| Crystal | Symmetry | Case | experiment | Functional | Remark | Result |
|---|---|---|---|---|---|---|
| cubic Cr1 Ru3 | Pm-3m, no. 221 | - | - | PBEsol | - | E_f 0.10 eV/atom |
| orthorhombic Ca1 O6 Pd2 Sr1 | Amm2, no. 38 | uniaxial strain ε = -2.4% along [010] | - | LAK | doubtful | conduction-band effective mass 1.39 mₑ |
| tetragonal C1 Cd1 Sc2 Sn1 | P4/mmm, no. 123 | - | - | r2SCAN | - | D(E) averaged from about 0.2 eV below to about 0.2 eV above EF 0.232 states/eV per atom; Hill-averaged shear modulus GH 64.35 GPa; aggregate Young's modulus Y (VRH) 158.3 GPa; stiffness matrix element C11 199.6 GPa; stiffness matrix element C12 45.13 GPa; stiffness matrix element C13 55.03 GPa |
| hexagonal Ba1 K1 Sb1 | P-62m, no. 189 | - | - | r2SCAN | - | orientationally averaged effective hole mass (harmonic average) 0.345 mₑ; Hill-averaged shear modulus GH 13.60 GPa; aggregate Young's modulus Y (VRH) 34.26 GPa; stiffness matrix element C11 40.00 GPa; stiffness matrix element C12 16.08 GPa |
| orthorhombic Cl | Cmce, no. 64 | - | highest zone-centre phonon 540 cm⁻¹ (15 K, Raman spectroscopy) | LDA | doubtful: it relaxed to a cell whose proportions differ from the given one's by over 8%; without LO-TO splitting | ω_max(Γ) 450 1/cm |
| orthorhombic O2 Sr1 | Pnma, no. 62 | biaxial ε∥ = +1%, (010) plane | - | r2SCAN | doubtful: the k-points may have missed a band edge, or a crossing of bands | conduction-band effective mass 1.06 mₑ |
| monoclinic Al1 Au2 Ca2 Ga3 | Cm, no. 8 | - | - | MACE-MPA-0 (machine-learned potential) | - | V/N 20.1 Å³/atom |
| orthorhombic Ag1 Zn5 | Cmmm, no. 65 | uniaxial strain ε = -2.25% along [010] | - | r2SCAN+rVV10 | - | D(E) averaged from about 0.2 eV below to about 0.2 eV above EF 0.284 states/eV per atom; strain energy per atom 2.427 meV/atom; uniaxial stress (tension positive) -1.820 GPa |
| ZrMo3Se2Te6 | P3m1 | on the lattice of TiMo3Se2Te6 | - | N12 | - | D(E) averaged from about 0.4 eV below to about 0.4 eV above EF 0.322 states/eV per atom |
| monoclinic C4 Ti2 V1 Zr1 | C2/m, no. 12 | biaxial ε∥ = -2.4%, (001) plane | - | PBEsol | - | strain energy per atom 23.14 meV/atom; ⟨σ∥⟩ (tension positive) -15.32 GPa |
| orthorhombic Al3 Pt1 Ru2 | Cmmm, no. 65 | - | - | HISS | - | V/N 13.2 Å³/atom |
| orthorhombic Ag5 Ga1 Mn2 | Pbam, no. 55 | - | - | PBEsol+DMFT | not the ground state | largest local d moment surviving at long times in the paramagnet 3.782 Bohr magnetons; maximum instantaneous local moment of a d shell 3.861 Bohr magnetons |
| monoclinic Fe1 Ge2 Lu1 Zr1 | C2/m, no. 12 | using the ScZrFeGe2 cell parameters | - | HSE06 | - | calculated E_gap 0.00 eV |
| ZrPd2Sb | P63/mmc | on the lattice of ZrNi2Sb | - | PET-OMat-S (machine-learned potential) | - | stiffness matrix element C44 89.12 GPa; Poisson's ratio (Hill) 0.399; polycrystalline longitudinal sound velocity 5.910 km/s; transverse elastic wave velocity in the polycrystal 2.418 km/s; Debye temperature from elastic constants 322.9 K |
| monoclinic Ba1 Bi2 O6 | C2/c, no. 15 | - | - | N12 | - | conduction-band effective mass 0.48 mₑ |
| cubic V3Si | - | uniaxial strain ε = +1.5% along [111] | - | PET-OMAD-S (machine-learned potential) | - | strain energy per atom 1.856 meV/atom; uniaxial stress (tension positive) 3.175 GPa |